Q: What does r2SCAN-L give for Ba2TiTaO6 (Fm-3m)?
A: The computed electronic band gap is 0.00 eV.

Q: What does r2SCAN0 give for TiW2O8 (P-3m1)?
A: The computed electronic band gap is 5.01 eV.

Q: What does PBE0 give for BaCuSF (P4/nmm)?
A: The computed electronic band gap is 3.47 eV.
Measurements on it find a band gap of 3.2 eV (298 K, bulk sample, undoped).

Task: estimate the DD-RSH-CAM result for TiO2-II.
Answer: computed electronic band gap 4.84 eV
Experiment gives TiO2 (Pbcn) a band gap of 3.18 eV (powder, nanostructure, valence-loss EELS and UV-VIS diffuse reflectance).

Q: What does MN15-L give for CaPbGe2O6 (Fm-3m)?
A: The computed electronic band gap is 0.98 eV.

Q: What does HSE06 give for Mn2Fe2Pd3 (Imm2) (+6.75% shear strain between [100] and [010])?
A: The computed electronic band gap is 0.00 eV.

Q: What does r2SCAN+D3(BJ) give for LuSe5 (Cmcm) (cell parameters taken from ScSe5)?
A: The computed electronic band gap is 0.00 eV.

Task: estimate the GW (G0W0@HSE06) result for InMnVF6 (P312) (-3.6% uniaxial strain along [11-20], other dimensions held).
Answer: computed electronic band gap 5.41 eV

Task: estimate the HSE06 result for Y2Cr2C3 (C2/m) ((001) biaxial strain, ε = -1%).
Answer: computed electronic band gap 0.00 eV

Q: What does vdW-DF2 give for L21 NbCo2Al?
A: The computed electronic band gap is 0.00 eV.

Task: estimate the WC result for WPd2Pt (I4/mmm).
Answer: computed electronic band gap 0.00 eV

Q: What does HSE06 give for CrSCl (Pmmn) (+1% biaxial (001) strain at constant perpendicular cell length)?
A: The computed electronic band gap is 1.71 eV.

Task: estimate the HSE06 result for ScIn2Ga2N5 (Imm2).
Answer: computed electronic band gap 1.86 eV

Task: estimate the MS-B86bl result for Pd6AuIn2 (C2/m).
Answer: computed electronic band gap 0.00 eV

Q: What does PBEsol give for ZrGaCd2 (I4/mmm)?
A: The computed electronic band gap is 0.00 eV.

Task: estimate the HSE06 result for Pb2HgSnTe4 (P2/m).
Answer: computed electronic band gap 0.00 eV